DFT results

Task: estimate the DFT-PBEsol result for hexagonal La2O3 [P-3m1] (remark: doubtful).
Answer: electron effective mass 1.28 m_e

Q: What does revPBE give for Sr2OCl2 [Cmmm] (at 6 GPa)?
A: The volume is 22 Å³/atom.

Experiment gives unstrained CuInSe2 (chalcopyrite, I-42d) a band gap of 1.02 eV (approximate).
Task: estimate the hybrid DFT (HSE06) result for chalcopyrite CuInSe2 [I-42d] (-0.75% biaxial strain in the (001) plane).
Answer: computed smallest direct gap 0.722 eV

Q: What does rigid-ion Morse (force field) give for CaSrZr2O6 [P4/mmm]?
A: The shear modulus (Hill average) is 98.65 GPa, the Young's modulus (Hill average) is 251.0 GPa, the elastic constant C11 is 414.9 GPa, the elastic constant C12 is 68.58 GPa, the elastic constant C13 is 67.54 GPa and the elastic constant C33 is 415.5 GPa.

Experiment gives unstrained NiFe (P4/mmm) a volume of 11.49 Å³/atom (diffraction).
Task: estimate the MEAM (force field) result for NiFe [Cm] (+1% biaxial strain in the (001) plane).
Answer: volume 12 Å³/atom

Q: What does DFT-PBE give for Zn2SSe [P-4m2] (+0.5% biaxial strain in the (001) plane)?
A: The lattice constant a is 3.974 Å, the lattice constant c is 5.556 Å, the density is 4.576 g/cm³, the mean distance to the nearest neighbour is 2.404 Å, the shortest distance from Se to its first shell of neighbours is 2.467 Å and the longest distance from Se to its first shell of neighbours is 2.467 Å.

When Cu2NiSn (Fm-3m) is measured, the volume is 13.26 Å³/atom (diffraction).
Q: What does PET-OMat-S (machine-learned potential) give for Cu2NiSn [Cmcm]?
A: The volume is 14 Å³/atom.

Task: estimate the PBE+D3(BJ) result for TaW3Se8 [Pmm2] (+3% biaxial strain in the (010) plane).
Answer: longest distance from Se to its first shell of neighbours 2.601 Å and strain normal to the (010) plane -0.949 %